Calculated properties

Within DFT-PBE, WZ AlAs is found to have a formation energy of -0.50 eV per atom. In the lab, AlAs (F-43m) shows a formation enthalpy of -120 kJ/mol (298 K, thermochemical tables).
Sn$_{2}$GeSi (Pm) was studied in GFN1-xTB (tight binding) (remark: without LO-TO splitting), where its highest zone-center phonon equals 471 cm⁻¹.
Within PET-OMat-S (machine-learned potential), PbHfO$_{2}$S (P4/mmm) (at p = 6 GPa) is found to have a volume of 16.8 Å³ per atom.
Within HSEsol, LiInO$_{2}$ (R-3m) is found to have a theoretical band gap of 3.24 eV. When LiInO2 (tetragonal, I41/amd) is measured, the band gap is 4.0 eV (powder, UV-vis diffuse reflectance).
Within DFT-PBEsol, TaWMo (P3m1) (remark: doubtful: it includes the strain energy of another functional's geometry) is found to have a formation energy of 0.32 eV per atom.
Within DFT-r2SCAN, cubic HfO2 (Fm-3m) is found to have a hole mass (harmonic mean over directions) of 0.710 m_e.
ScZnAlO$_{4}$ (R3m) (biaxially strained by -3% in the (0001) plane, cell otherwise fixed) was studied in DFT-PBEsol, where its energy relative to the unstrained cell equals 28.71 meV/atom and its mean in-plane stress, positive in tension equals -14.74 GPa.
AlN (F-43m) (-2% biaxial strain in the (111) plane) was studied in GW (G0W0 from PBE), where its theoretical band gap equals 4.66 eV. In experiments on unstrained AlN (zincblende, F-43m), the band gap is 5.34 eV.
Cu$_{2}$MnSiO$_{4}$ (Pc) was studied in DFT-r2SCAN, where its magnetic moment equals 0.62 μB per atom.
Within PBE+D3(BJ), a sheet of CdO (in-plane ε$_{xx}$ = ε$_{yy}$ = -2.4%) is found to have a highest zone-centre vibration of the computed cell of 512.9 cm⁻¹, an energy relative to the unstrained cell of 13.44 meV/atom and a mean in-plane stress, positive in tension of -1.890 N/m.
In$_{3}$GaSe$_{3}$S (P3m1) (+0.8% equibiaxial strain in (0001)) was studied in r²SCAN+D3(BJ), where its theoretical band gap equals 0.65 eV.
GeSiO$_{4}$ (Cmmm) (cell parameters taken from SnSiO$_{4}$) was studied in GW (G0W0 from PBE), where its theoretical band gap equals 2.91 eV.
K2AuScCl6 (Fm-3m) was studied in DFT-r2SCAN, where its formation energy equals -1.84 eV per atom.
Within DFT-PBE, TaSbO$_{5}$ (I4mm) (remark: without LO-TO splitting) is found to have a highest zone-center phonon of 944 cm⁻¹.
Within BLYP, TiGeSi (C2/c) (+0.8% equibiaxial strain in (001)) is found to have a volume of 16.5 Å³ per atom.
Within DFT-r2SCAN, Sn$_{2}$Ge$_{3}$SiN$_{8}$ (C2/m) is found to have a theoretical band gap of 1.40 eV.